Simulation summary

Compound	Space group	System	observed	Theory	Remark	Result
ordered Ga0.5Al0.5P0.75As0.25	Pmm2, no. 25	-	-	PET-OMat-S (machine-learned potential)	-	enthalpy of formation -0.49 eV per atom
ScPt2Ga	P63/mmc	-	-	PET-MAD-S 1.6 (machine-learned potential)	-	second-order elastic constant C44 50.05 GPa; ν_H 0.328; aggregate compressional wave velocity V_P 4.312 km s⁻¹; aggregate shear-wave velocity V_S 2.180 km s⁻¹; elastic-constant Debye temperature T_D 282.8 K
RuRh3	P4/mmm, no. 123	-	-	PET-OMat-S (machine-learned potential)	-	atomic volume 14.0 Å3/atom
ordered Cs1.5Rb0.5TlInTe2	Pm, no. 6	-	-	hybrid DFT (HSE06)	-	enthalpy of formation -0.70 eV per atom
FeTi	R-3m	-	FeTi (Pm-3m): volume 13.18 Å³/atom (diffraction)	DFT (LDA)	-	atomic volume 12.0 Å3/atom
Sr4SbBiO	I4mm	-	-	DFT-PBEsol	-	bulk elastic modulus 40 GPa
Ca2Pt3Zn	R-3m	-	-	PET-OMAD-S (machine-learned potential)	-	modulus of rigidity (Hill average) 52.09 GPa; Hill Young's modulus E_H 136.4 GPa; second-order elastic constant C11 217.6 GPa; second-order elastic constant C12 81.03 GPa; second-order elastic constant C13 70.41 GPa; second-order elastic constant C33 199.7 GPa
Sc4Sb3S	Cmmm, no. 65	on the lattice of Sc4As3S	-	DFT-PBEsol	without LO-TO splitting	highest optical phonon frequency at Γ 346 cm^-1
ordered Cs0.5Rb0.5Br	P4/mmm, no. 123	-	-	DFT (r2SCAN)	-	ρ 4.147 g/cc; ⟨d_NN⟩ 3.638 Å; length of lattice vector a 4.226 Å; c 8.481 Å; Br-site bond length averaged over the 14 nearest neighbours 3.907 Å
Lu2Pd2Si	Immm, no. 71	-	-	PET-OMAD-S (machine-learned potential)	-	atomic volume 18.8 Å3/atom
CaHfNb2B8	Immm	-	-	DFT (LDA)	-	density of states within about 0.4 eV of the Fermi energy 0.157 states/eV per atom
VMoSe3Te	P3m1	-	-	r²SCAN+rVV10	-	net magnetic moment μ 0.17 μ_B/atom
WAlC2	P3m1, no. 156	-	-	DFT (r2SCAN)	-	atomic volume 12.6 Å3/atom
Ba6HfO8	Fm-3m	at 2 GPa	-	DFT-PBEsol	-	atomic volume 19.7 Å3/atom
Pt (platinum)	Fm-3m, no. 225	+2.25% biaxial strain in the (111) plane, other dimensions held	-	LDA (VWN)	-	ab-plane ρ × λ 3.829 10⁻¹⁶ Ω m²; ρλ figure of merit for c-axis transport 3.347 10⁻¹⁶ Ω m²
HfCuAl5	P4/mmm, no. 123	-	-	hybrid DFT (HSE06)	-	calculated E_gap 0.00 eV
Sr2Se3	I41md, no. 109	at 4 GPa	-	hybrid DFT (HSE06)	-	calculated E_gap 1.11 eV
BaPtNiAs2	I-4m2, no. 119	-	-	hybrid DFT (HSE06)	without LO-TO splitting	highest optical phonon frequency at Γ 227 cm^-1
MgGeSe2	R-3m, no. 166	-	-	DFT (r2SCAN)	without LO-TO splitting	highest optical phonon frequency at Γ 251 cm^-1
Hf4SbC2As	P-6m2, no. 187	-	-	DFT-PBEsol	-	lowest Γ-point phonon frequency excluding acoustic modes (imaginary reported as negative) 67.43 cm^-1; e-ph resistivity at 300 K (I ∥ ab) 26.25 μΩ cm; e-ph resistivity at 300 K (I ∥ c) 107.2 μΩ cm; electron-phonon mass enhancement parameter λ 0.549; electronic MFP λ_e (T = 300 K) 4.606 nm
Sc2ZrPdCu2Al3	Amm2	-	-	hybrid DFT (HSE06)	doubtful: it relaxed to a cell whose proportions differ from the given one's by over 8%	enthalpy of formation -0.64 eV per atom
ordered Rb0.5K0.5LiSe	P4mm, no. 99	-	-	DFT-PBEsol	-	reciprocal of the direction-averaged inverse hole effective mass 0.905 m0; modulus of rigidity (Hill average) 14.78 GPa; Hill Young's modulus E_H 36.91 GPa; second-order elastic constant C11 49.87 GPa; second-order elastic constant C12 10.52 GPa
Cs2AuAs	Cmcm, no. 63	+1.5% biaxial strain in the (001) plane	-	DFT-PBEsol	doubtful	ε_s 14.1
ordered Cd0.2Hg0.4Zn0.4Se	I-4m2, no. 119	-	-	MACE-MPA-0 (machine-learned potential)	-	atomic volume 27.7 Å3/atom